Relaxed structures from a DFT study of H on Te's site in Bi2Te3 (R-3m)

They can include metastable forms and reference structures, such as a clean host or a free molecule. Learned potentials proposed many of the starting structures, and made any amorphous part.

A periodic cell (Bi20HTe29, charge -1), relaxed in HSE06:
50
Lattice="-10.9873 3.8061 0 -2.1975 6.3435 -10.4599 -2.1975 -8.8809 -10.4599" pbc="T T T"
Bi -13.114 -0.047 -18.951
Bi -8.795 -0.071 -18.724
Te -13.164 2.494 -17.189
Te -11.026 -1.35 -17.094
Te -6.547 -1.305 -17.084
Te -8.838 2.489 -17.109
Te -6.619 1.346 -14.273
Te -13.136 5.144 -14.254
Te -13.172 -2.561 -14.183
Te -8.635 -2.527 -14.229
Te -11.123 1.236 -14.206
Te -8.785 5.078 -14.198
H -4.365 -1.244 -14.051
Bi -4.406 0.019 -12.729
Bi -6.125 -3.914 -12.552
Bi -8.844 -0.066 -12.554
Bi -2.648 -3.931 -12.542
Bi -10.848 -3.799 -12.491
Bi -11.039 3.694 -12.527
Bi -6.626 3.792 -12.491
Bi -13.126 7.615 -12.475
Te -10.975 -1.278 -10.458
Te -6.58 -1.253 -10.479
Te -2.262 -1.298 -10.459
Te -8.795 2.524 -10.461
Te -4.423 -5.182 -10.402
Te -13.126 -5.077 -10.448
Te -8.747 -5.144 -10.444
Te -4.36 2.596 -10.385
Te -10.972 6.3 -10.437
Te -6.59 6.322 -10.427
Bi -8.793 -2.508 -8.485
Bi -11.036 1.245 -8.466
Bi -6.581 1.208 -8.459
Bi -2.151 -6.417 -8.354
Bi -4.435 -2.569 -8.374
Bi -2.199 1.239 -8.437
Bi -8.769 4.993 -8.375
Bi -4.339 4.986 -8.386
Te -2.209 -3.847 -6.684
Te -4.424 -0.065 -6.693
Te -8.813 -0.039 -6.735
Te -11.007 3.737 -6.68
Te -6.578 3.736 -6.667
Te -2.177 3.759 -6.666
Te -2.158 -1.292 -3.768
Te -4.299 2.528 -3.744
Te -8.725 2.569 -3.748
Bi -2.17 1.144 -2.044
Bi -6.55 1.258 -1.995

A periodic cell (Bi20HTe29, charge +1), relaxed in DD-RSH-CAM with forces of up to 0.24 eV/Å left:
50
Lattice="-10.9873 3.8061 0 -2.1975 6.3435 -10.4599 -2.1975 -8.8809 -10.4599" pbc="T T T"
Bi -13.266 -0.071 -18.853
Bi -8.798 -0.013 -18.86
Te -11.027 -1.314 -17.152
Te -6.594 -1.316 -17.168
Te -13.181 2.498 -17.219
Te -8.792 2.451 -17.099
Te -8.783 -2.496 -14.269
Te -13.22 -2.447 -14.342
Te -11.006 1.323 -14.321
Te -6.559 1.32 -14.261
Te -13.183 5.126 -14.294
H -3.7 -2.909 -13.471
Bi -11.056 -3.73 -12.597
Bi -13.25 0.049 -12.572
Bi -8.81 0.026 -12.556
Bi -11.007 3.81 -12.571
Bi -6.626 3.862 -12.589
Bi -13.156 7.69 -12.617
Bi -6.77 -3.914 -12.384
Bi -4.38 0.229 -12.391
Te -8.787 -5.086 -10.57
Te -4.385 2.521 -10.566
Te -4.405 -5.071 -10.496
Te -2.206 -1.269 -10.471
Te -6.583 -1.234 -10.479
Te -8.79 2.544 -10.498
Te -10.993 6.359 -10.514
Te -6.606 6.353 -10.517
Te -10.904 -1.308 -10.402
Bi -2.16 -6.337 -8.467
Bi -8.809 5.056 -8.455
Bi -4.419 -2.58 -8.399
Bi -8.775 -2.51 -8.383
Bi -11 1.241 -8.448
Bi -6.626 1.229 -8.416
Bi -2.202 1.196 -8.409
Bi -4.427 5.131 -8.392
Te -2.209 -3.867 -6.689
Te -8.817 -0.035 -6.651
Te -4.418 -0.048 -6.669
Te -11.015 3.767 -6.687
Te -6.623 3.777 -6.699
Te -2.261 3.771 -6.679
Te -6.605 -1.247 -3.886
Te -2.187 -1.202 -3.875
Te -8.767 2.632 -3.872
Te -4.408 2.608 -3.83
Bi -6.632 1.242 -2.141
Bi -2.22 1.289 -2.118
Te -10.999 3.799 -0.063

A periodic cell (Bi20HTe29, net moment 1 μB), relaxed in DD-RSH-CAM:
50
Lattice="-10.9873 3.8061 0 -2.1975 6.3435 -10.4599 -2.1975 -8.8809 -10.4599" pbc="T T T"
Bi -13.154 -0.003 -18.976
Bi -8.803 0.002 -18.907
Te -11.026 -1.311 -17.175
Te -13.236 2.472 -17.187
Te -6.607 -1.328 -17.142
Te -8.794 2.437 -17.105
Te -13.197 -2.467 -14.336
Te -8.8 -2.485 -14.298
Te -10.981 1.319 -14.319
Te -13.209 5.108 -14.278
Te -6.574 1.305 -14.249
H -3.58 -2.904 -13.569
Bi -6.591 -3.76 -12.637
Bi -11.028 -3.748 -12.57
Bi -13.214 0.065 -12.598
Bi -11.008 3.822 -12.553
Bi -6.646 3.87 -12.579
Bi -13.172 7.676 -12.595
Bi -8.808 0.025 -12.537
Bi -4.413 0.178 -12.371
Te -8.782 -5.089 -10.526
Te -4.414 -5.059 -10.517
Te -2.221 -1.286 -10.472
Te -8.813 2.527 -10.487
Te -4.422 2.492 -10.546
Te -11.02 6.326 -10.503
Te -6.608 6.337 -10.512
Te -10.919 -1.321 -10.385
Te -6.616 -1.257 -10.447
Bi -2.194 -6.343 -8.467
Bi -4.433 -2.577 -8.408
Bi -8.816 -2.534 -8.379
Bi -11.019 1.234 -8.435
Bi -6.643 1.211 -8.405
Bi -2.196 1.24 -8.387
Bi -8.804 5.06 -8.444
Bi -4.396 5.118 -8.368
Te -2.237 -3.882 -6.679
Te -4.442 -0.064 -6.662
Te -11.02 3.755 -6.675
Te -6.632 3.765 -6.692
Te -2.232 3.789 -6.683
Te -8.846 -0.05 -6.638
Te -6.617 -1.223 -3.854
Te -2.203 -1.207 -3.855
Te -8.778 2.618 -3.838
Te -4.4 2.621 -3.846
Bi -6.6 1.303 -2.074
Bi -2.214 1.323 -2.108
Te -0.035 -0.013 -0.059

A periodic cell (Bi20HTe29, charge -1), relaxed in DD-RSH-CAM with forces of up to 0.12 eV/Å left:
50
Lattice="-10.9873 3.8061 0 -2.1975 6.3435 -10.4599 -2.1975 -8.8809 -10.4599" pbc="T T T"
Te -15.329 1.257 -20.903
Bi -13.118 -0.03 -18.907
Bi -8.802 -0.082 -18.722
Te -11.03 -1.362 -17.062
Te -6.562 -1.354 -17.096
Te -13.184 2.488 -17.142
Te -8.848 2.473 -17.086
H -4.284 -1.187 -14.41
Te -6.631 1.335 -14.315
Te -13.125 5.148 -14.271
Te -13.156 -2.526 -14.19
Te -8.622 -2.53 -14.234
Te -11.128 1.253 -14.207
Te -8.772 5.081 -14.214
Bi -4.396 -0.107 -12.91
Bi -10.868 -3.806 -12.499
Bi -6.208 -3.841 -12.498
Bi -13.541 -0.057 -12.479
Bi -8.837 -0.054 -12.544
Bi -11.018 3.736 -12.508
Bi -6.592 3.787 -12.482
Bi -13.151 7.614 -12.464
Te -11.003 -1.277 -10.46
Te -4.425 -5.173 -10.373
Te -8.736 -5.138 -10.445
Te -6.609 -1.276 -10.449
Te -2.255 -1.31 -10.442
Te -8.793 2.515 -10.449
Te -4.362 2.52 -10.427
Te -10.973 6.302 -10.429
Te -6.583 6.308 -10.428
Bi -8.785 -2.514 -8.462
Bi -4.438 -2.572 -8.363
Bi -11.043 1.241 -8.448
Bi -6.585 1.22 -8.402
Bi -2.199 1.234 -8.4
Bi -8.779 4.999 -8.37
Bi -4.346 4.962 -8.42
Bi -2.161 -6.421 -8.333
Te -8.814 -0.046 -6.691
Te -2.22 -3.864 -6.647
Te -4.422 -0.068 -6.64
Te -11.013 3.729 -6.645
Te -6.581 3.729 -6.643
Te -2.183 3.745 -6.648
Te -2.16 -1.272 -3.782
Te -8.73 2.561 -3.766
Te -4.298 2.578 -3.753
Bi -2.165 1.197 -2.053
Bi -6.545 1.272 -2.015

A periodic cell (Bi20HTe29, charge -2, net moment 1 μB), relaxed in DD-RSH-CAM with forces of up to 0.12 eV/Å left:
50
Lattice="-10.9873 3.8061 0 -2.1975 6.3435 -10.4599 -2.1975 -8.8809 -10.4599" pbc="T T T"
Te -4.39 -2.547 -20.897
Bi -13.143 0.021 -18.893
Bi -8.782 -0.039 -18.813
Te -6.625 -1.35 -17.154
Te -11.017 -1.323 -17.094
Te -13.246 2.493 -17.107
Te -8.818 2.46 -17.071
H -4.106 -1.413 -14.994
Te -6.576 1.197 -14.266
Te -8.734 -2.485 -14.227
Te -13.159 -2.444 -14.203
Te -11.008 1.319 -14.184
Te -13.146 5.081 -14.177
Te -8.73 5.085 -14.17
Bi -4.485 -0.938 -13.233
Bi -6.419 -3.591 -12.555
Bi -10.957 -3.809 -12.508
Bi -8.776 0 -12.485
Bi -6.55 3.721 -12.476
Bi -11.005 3.841 -12.466
Bi -13.203 7.524 -12.481
Bi -13.256 0.11 -12.443
Te -6.581 6.307 -10.451
Te -8.798 -5.106 -10.449
Te -4.42 -5.069 -10.42
Te -11.006 -1.265 -10.429
Te -6.638 -1.311 -10.353
Te -4.369 2.443 -10.395
Te -8.767 2.508 -10.392
Te -10.973 6.33 -10.412
Te -2.191 -1.301 -10.346
Bi -4.367 4.943 -8.475
Bi -2.221 -6.394 -8.375
Bi -8.774 -2.512 -8.395
Bi -11.037 1.238 -8.382
Bi -8.786 5.037 -8.36
Bi -4.409 -2.567 -8.33
Bi -6.597 1.26 -8.322
Bi -2.196 1.252 -8.336
Te -2.217 -3.891 -6.599
Te -8.786 -0.057 -6.611
Te -4.403 -0.062 -6.581
Te -10.993 3.739 -6.606
Te -6.589 3.765 -6.621
Te -2.208 3.782 -6.633
Te -2.169 -1.255 -3.756
Te -8.762 2.562 -3.752
Te -4.316 2.673 -3.772
Bi -2.183 1.314 -2.057
Bi -6.533 1.334 -2.018

A periodic cell (Bi20HTe29, charge -3), relaxed in DD-RSH-CAM:
50
Lattice="-10.9873 3.8061 0 -2.1975 6.3435 -10.4599 -2.1975 -8.8809 -10.4599" pbc="T T T"
Bi -13.161 0.091 -18.791
Bi -8.755 0.062 -18.79
Te -6.585 -1.255 -17.033
Te -10.999 -1.246 -17.044
Te -13.215 2.546 -17.031
H -4.468 -3.458 -15.264
Te -13.161 -2.397 -14.18
Te -8.749 -2.381 -14.195
Bi -4.374 -2.004 -14.179
Te -10.962 1.422 -14.21
Te -6.573 1.397 -14.168
Te -13.183 5.2 -14.139
Te -8.767 5.207 -14.138
Bi -6.506 -3.581 -12.479
Bi -13.224 0.203 -12.536
Bi -8.713 0.16 -12.497
Bi -6.601 3.802 -12.49
Bi -11.08 3.943 -12.472
Bi -13.212 7.598 -12.473
Bi -10.961 -3.681 -12.433
Te -2.184 -8.798 -10.366
Te -4.382 -5.004 -10.393
Te -10.969 -1.217 -10.365
Te -6.603 -1.233 -10.363
Te -2.204 -1.233 -10.381
Te -8.795 2.606 -10.367
Te -4.385 2.566 -10.386
Te -10.982 6.4 -10.385
Te -6.582 6.424 -10.366
Te -8.805 -5.021 -10.339
Bi -8.747 -2.438 -8.447
Bi -11.055 1.316 -8.384
Bi -2.232 1.289 -8.404
Bi -4.384 5.02 -8.418
Bi -2.183 -6.316 -8.323
Bi -4.407 -2.488 -8.34
Bi -6.635 1.33 -8.339
Bi -8.797 5.127 -8.328
Te -6.615 -3.767 -6.628
Te -2.222 -3.787 -6.566
Te -8.785 0.045 -6.634
Te -4.418 0.014 -6.604
Te -11.018 3.82 -6.615
Te -6.608 3.829 -6.603
Te -2.226 3.752 -6.639
Te -2.177 -1.172 -3.721
Te -8.76 2.672 -3.696
Te -4.354 2.673 -3.701
Bi -6.569 1.383 -1.983
Bi -2.189 1.368 -1.977

A periodic cell (Bi20HTe29, charge -1, net moment 2 μB), relaxed in DD-RSH-CAM with forces of up to 0.15 eV/Å left:
50
Lattice="-10.9873 3.8061 0 -2.1975 6.3435 -10.4599 -2.1975 -8.8809 -10.4599" pbc="T T T"
Bi -13.12 -0.014 -18.909
Bi -8.748 -0.022 -18.861
Te -13.196 2.471 -17.164
Te -10.986 -1.333 -17.123
Te -6.588 -1.312 -17.12
Te -8.808 2.47 -17.122
Te -13.138 -2.516 -14.271
Te -8.744 -2.522 -14.264
Te -10.969 1.274 -14.261
Te -6.565 1.276 -14.272
Te -13.164 5.064 -14.262
Te -8.759 5.066 -14.247
H -4.379 -1.614 -13.643
Bi -6.541 -3.822 -12.614
Bi -4.392 -0.061 -12.589
Bi -13.219 0.004 -12.638
Bi -10.961 -3.829 -12.531
Bi -8.777 -0.019 -12.509
Bi -10.984 3.778 -12.502
Bi -6.574 3.781 -12.505
Bi -13.181 7.584 -12.505
Te -8.748 -5.12 -10.51
Te -4.388 -5.09 -10.463
Te -10.992 -1.28 -10.47
Te -2.208 -1.297 -10.451
Te -8.779 2.505 -10.454
Te -10.975 6.295 -10.463
Te -6.58 6.316 -10.466
Te -13.174 10.123 -10.47
Te -6.579 -1.277 -10.443
Te -4.376 2.567 -10.378
Bi -2.211 -6.382 -8.41
Bi -4.413 -2.582 -8.394
Bi -8.822 -2.518 -8.436
Bi -11.012 1.22 -8.417
Bi -6.576 1.225 -8.395
Bi -2.192 1.238 -8.396
Bi -8.772 5.033 -8.378
Bi -4.36 5.006 -8.389
Te -2.216 -3.88 -6.654
Te -8.813 -0.069 -6.661
Te -10.995 3.725 -6.654
Te -4.409 -0.073 -6.645
Te -6.605 3.732 -6.635
Te -2.183 3.781 -6.636
Te -2.163 -1.247 -3.786
Te -8.768 2.541 -3.793
Te -4.36 2.573 -3.809
Bi -6.569 1.248 -2.045
Bi -2.177 1.278 -2.049

A periodic cell (Bi20HTe29, charge -1), relaxed in DD-RSH-CAM:
50
Lattice="-10.9873 3.8061 0 -2.1975 6.3435 -10.4599 -2.1975 -8.8809 -10.4599" pbc="T T T"
Bi -13.121 -0.047 -18.941
Bi -8.802 -0.084 -18.721
Te -13.168 2.489 -17.168
Te -11.035 -1.356 -17.069
Te -6.547 -1.318 -17.068
Te -8.845 2.479 -17.088
Te -8.635 -2.524 -14.261
Te -6.616 1.339 -14.302
Te -13.143 5.133 -14.289
Te -13.156 -2.549 -14.209
Te -11.121 1.241 -14.24
Te -8.786 5.081 -14.23
H -4.361 -1.318 -13.97
Bi -4.404 0.02 -12.72
Bi -6.158 -3.891 -12.558
Bi -8.843 -0.061 -12.564
Bi -10.851 -3.799 -12.501
Bi -13.602 -0.101 -12.549
Bi -11.037 3.703 -12.538
Bi -6.619 3.794 -12.501
Bi -13.128 7.616 -12.493
Te -13.125 -5.083 -10.455
Te -8.728 -5.136 -10.457
Te -10.991 -1.275 -10.463
Te -6.585 -1.256 -10.478
Te -2.267 -1.297 -10.459
Te -8.799 2.522 -10.461
Te -4.422 -5.182 -10.391
Te -4.357 2.597 -10.392
Te -10.969 6.299 -10.444
Te -6.587 6.32 -10.429
Bi -8.792 -2.511 -8.469
Bi -11.04 1.24 -8.454
Bi -2.152 -6.423 -8.351
Bi -4.436 -2.563 -8.365
Bi -6.577 1.212 -8.446
Bi -2.198 1.238 -8.43
Bi -8.769 4.995 -8.37
Bi -4.341 4.997 -8.387
Te -2.22 -3.861 -6.654
Te -4.42 -0.059 -6.658
Te -8.815 -0.036 -6.705
Te -11.011 3.736 -6.654
Te -6.575 3.728 -6.642
Te -2.174 3.762 -6.643
Te -2.158 -1.282 -3.797
Te -4.295 2.544 -3.774
Te -8.718 2.573 -3.78
Bi -2.165 1.163 -2.057
Bi -6.545 1.262 -2.017

A periodic cell (Bi20HTe29, atomic moments summing to 0.7 μB), relaxed in r2SCAN+rVV10:
50
Lattice="-10.9873 3.8061 0 -2.1975 6.3435 -10.4599 -2.1975 -8.8809 -10.4599" pbc="T T T"
Bi -13.184 -0.009 -18.911
Bi -8.783 -0.046 -18.886
Te -6.587 -1.311 -17.168
Te -13.238 2.509 -17.167
Te -11.008 -1.294 -17.139
Te -13.139 -2.454 -14.262
Te -8.721 -2.458 -14.335
Te -10.97 1.326 -14.269
Te -6.512 1.323 -14.285
Te -13.168 5.127 -14.279
H -5.115 -3.057 -13.589
Bi -10.934 -3.807 -12.584
Bi -6.54 -3.796 -12.605
Bi -8.72 0.034 -12.573
Bi -4.333 -0.023 -12.611
Bi -10.969 3.842 -12.533
Bi -6.574 3.831 -12.533
Bi -13.161 7.652 -12.538
Bi -13.069 0 -12.406
Te -11.027 -1.197 -10.579
Te -13.174 -5.051 -10.501
Te -4.415 -5.049 -10.497
Te -6.605 -1.243 -10.488
Te -4.367 2.512 -10.503
Te -8.785 2.555 -10.489
Te -11.003 6.345 -10.471
Te -6.586 6.354 -10.48
Te -8.875 -5.119 -10.418
Te -2.209 -1.213 -10.445
Bi -4.371 4.998 -8.457
Bi -2.219 -6.362 -8.429
Bi -4.393 -2.527 -8.441
Bi -11 1.307 -8.413
Bi -6.59 1.252 -8.444
Bi -2.196 1.31 -8.374
Bi -8.786 5.07 -8.432
Bi -8.732 -2.578 -8.343
Te -6.604 -3.851 -6.661
Te -2.227 -3.819 -6.693
Te -8.817 -0.02 -6.69
Te -4.431 -0.03 -6.677
Te -11.002 3.786 -6.657
Te -6.613 3.782 -6.693
Te -2.236 3.832 -6.611
Te -6.57 -1.212 -3.808
Te -2.164 -1.21 -3.826
Te -8.749 2.58 -3.836
Te -4.367 2.573 -3.845
Bi -6.566 1.311 -2.053
Bi -2.171 1.302 -2.089
